{"compound": "rhombohedral Sc4Cu2ZnAl", "space_group": "R-3m, No. 166", "method": "r²SCAN", "formation enthalpy [eV atom⁻¹]": -0.36}
{"compound": "tetragonal MgTaPtAu", "space_group": "P4/mmm, No. 123", "system": "2 + 2 superlattice", "method": "OFR2", "formation enthalpy [eV atom⁻¹]": -0.50}
{"compound": "orthorhombic LiAuSe", "space_group": "Cmcm, No. 63", "method": "rSCAN", "remark": "doubtful: it includes the strain energy of another functional's geometry", "formation enthalpy [eV atom⁻¹]": -0.70}
{"compound": "hexagonal HfZrCSe", "space_group": "P-6m2, No. 187", "method": "HSE", "volume per atom [Å³/atom]": 16.0}
{"compound": "CuInSeS", "space_group": "Pmm2", "system": "1 + 1 superlattice", "method": "DFT-LDA", "formation enthalpy [eV atom⁻¹]": -0.52}
{"compound": "1T-SnSeS", "system": "1 + 1 superlattice", "method": "rVV10", "computed E_gap [eV]": 0.54, "measured": "SnSeS (alloy, P-3m1): band gap = 1.59 eV (nanostructure, diffuse reflectance)"}
{"compound": "orthorhombic Zr2Mn2Co2SnPb", "space_group": "Pmn21, No. 31", "system": "2 + 2 superlattice", "method": "PET-OMat-S (machine-learned potential)", "volume per atom [Å³/atom]": 15.8}
{"compound": "monoclinic Hf2CoPt", "space_group": "P21/m, No. 11", "method": "MACE-MPA-0 (machine-learned potential)", "B0 [GPa]": 165}